DFT results

formula, space group, system, functional, remark, result, observed
Hf2SrBaO6, "P4/mmm, no. 123", -, DFT-PBE, -, volume 14.5 Å³ per atom, -
niobium monophosphide, "I41md, no. 109", -, optB88-vdW, without LO-TO splitting, highest zone-center phonon 382 cm⁻¹, "highest zone-centre phonon 389.2 cm⁻¹ (non-centrosymmetric body-centred tetragonal (NbAs type), single crystal, 300 K, polarized micro-Raman)"
RuScLa2O6, "P4/mmm, no. 123", -, SevenNet-l3i5 (machine-learned potential), without LO-TO splitting, highest zone-center phonon 758 cm⁻¹, -
WMo3S8, -, "sheet, +3% uniaxial strain along a shortest lattice vector", HSE06@PBE, -, ionization energy 5.99 eV, -
trigonal tellurium, -, "+1% biaxial strain in (0001), no Poisson relaxation", PET-MAD-S 1.6 (machine-learned potential), without LO-TO splitting, highest zone-center phonon 139 cm⁻¹, unstrained Te (P3221): highest zone-centre phonon 141 cm⁻¹ (Raman at room temperature)
WZrHfC, "P-6m2, no. 187", -, DFT-PBE, -, density of states within about 0.2 eV of the Fermi level 0.905 states/eV per atom, -
Zn4KPO3, "P-6m2, no. 187", -, MACE-MPA-0 (machine-learned potential), -, bulk modulus 67 GPa, -
Mo2W2Nb, "Fmmm, no. 69", under uniaxial strain of +1% in the [100] direction, DFT-PBE, -, volume 16.4 Å³ per atom, -
gamma-Si3N4, Fd-3m, -, DFT-PBEsol, -, electron effective mass 0.38 electron masses, "Si3N4 (amorphous): electron mass 0.5 m_e (film, approximate value)"
AlGaIn2S5O, "Cm, no. 8", under uniaxial strain of -2.4% in the [010] direction, optB88-vdW, doubtful, hole mass (harmonic mean over directions) 1.175 m_e, -
BiAgLi2, "Pm-3m, no. 221", -, DFT (LDA), doubtful, density of states within about 0.4 eV of the Fermi level 0.340 states/eV per atom; energy relative to the Fm-3m order 77.97 meV/atom, -
Mg2GeSiO6, "R3, no. 146", -, HSE06@PBE, -, theoretical band gap 6.20 eV, -
CoPtNi2, R-3m, -, DFT-PBEsol, -, lattice constant a 2.591 Å; lattice constant c 24.54 Å; density 12.97 g/cm³; mean distance to the nearest neighbour 2.468 Å, -
sodium lutetium sulfide, "R-3m, no. 166", under uniaxial strain of +3% in the [1-100] direction, DFT-PBEsol, -, volume 21.5 Å³ per atom, "unstrained NaLuS2 (R-3m): volume 21.69 Å³/atom (300 K, diffraction)"
hafnium(III) nitride, "Fm-3m, no. 225", keeping the NbN lattice, DFT-PBE, without LO-TO splitting, highest zone-center phonon 564 cm⁻¹, -
WNbS2Se2, -, "atomically thin sheet, isotropic in-plane strain of +1.5%", DFT-PBE, -, "density of states within about 0.2 eV of the Fermi level 0.488 states/eV per atom; energy relative to the unstrained cell 5.348 meV/atom; mean in-plane stress, positive in tension 1.983 N/m", -
YInGa2O6, R3, -, MACE-MPA-0 (machine-learned potential), -, lowest optical phonon at the zone centre (negative if imaginary) 129.0 cm⁻¹, -
GaInNAs, "P3m1, no. 156", -, TPSS, -, formation energy 0.22 eV per atom, -
PtAgMo6, "Pm-3, no. 200", -, PET-OMAD-S (machine-learned potential), -, volume 15.3 Å³ per atom, -
MgYV2O6, P21, -, PBE+U, -, magnetic moment 0.30 μB per atom, -
PbSiGe2, "P-4m2, no. 115", -, MACE-MPA-0 (machine-learned potential), without LO-TO splitting, highest zone-center phonon 291 cm⁻¹, -
Ge2SbAlTe5, P3m1, -, DFT (LDA), -, volume 26.8 Å³ per atom, -
AlInAsSb, "Ima2, no. 46", Ima2 atomic arrangement, PBE+D3(BJ), doubtful: it includes the strain energy of another functional's geometry, energy relative to the Pm order -4.040 meV/atom, -
TiHfSrBaO6, "Cm, no. 8", under uniaxial strain of -1% in the [001] direction, DFT-r2SCAN, doubtful, hole mass (harmonic mean over directions) 1.221 m_e, -